Calculated properties

Calculations on orthorhombic SiGe3O8 [Immm] (-2% biaxial strain in the (001) plane) with PBEsol+D3 yield a volume per atom of 8.8 A^3/atom. Calculations on cubic MgSnO3 [Pm-3m] with SCAN yield a volume per atom of 12.6 A^3/atom. With PBE+D3(BJ), we obtain for rhombohedral Ga2B3N4As [R3m] a volume per atom of 9.5 A^3/atom. Calculations on GaAlP2 [P3m1] with revPBE yield a volume per atom of 21.5 A^3/atom. With PET-OMat-S+D3(BJ) (machine-learned potential), we obtain for tetragonal HfZrSe4 [I-4m2] a volume per atom of 25.2 A^3/atom. With r2SCAN+rVV10, we obtain for orthorhombic La2Ni2Ga3Al [Amm2] (+3% biaxial strain in the (010) plane) a volume per atom of 20.6 A^3/atom. Calculations on orthorhombic SnSi2O6 [C222] (-1.5% biaxial strain in the (100) plane) with rigid-ion Morse (force field) yield a volume per atom of 16.6 A^3/atom. With PBEsol, we obtain for orthorhombic Y2Sc5AlN8 [C222] a volume per atom of 11.7 A^3/atom. Calculations on orthorhombic BaSr2Ti3O9 [Cmmm] with revPBE yield a volume per atom of 12.7 A^3/atom. Calculations on Au4In7Bi [Amm2] with r2SCAN yield a volume per atom of 24.5 A^3/atom. With Stillinger-Weber (force field), we obtain for trigonal Cd2ZnSeTe2 [P3m1] a volume per atom of 29.8 A^3/atom. With LAK, we obtain for trigonal Pb3Si [P3m1] a volume per atom of 38.7 A^3/atom. With PBEsol, we obtain for monoclinic Na3In2CoO6 [C2/m] a volume per atom of 11.4 A^3/atom. Calculations on rhombohedral GeSn5N8 [R-3m] with PET-OMat-S (machine-learned potential) yield a volume per atom of 13.1 A^3/atom. Calculations on LiLa2RuO6 [P21/c] (-0.75% biaxial strain in the (100) plane) with PET-OMat-S (machine-learned potential) (remark: not the ground state) yield a volume per atom of 12.5 A^3/atom. Experimentally, unstrained LiLa2RuO6 (P21/c) has a volume of 12.20 Å³/atom (diffraction). Calculations on trigonal YAl2Si2 [P-3m1] with PBEsol yield a volume per atom of 19.6 A^3/atom. In the lab, YAl2Si2 (P-3m1) shows a volume of 20.06 Å³/atom (diffraction).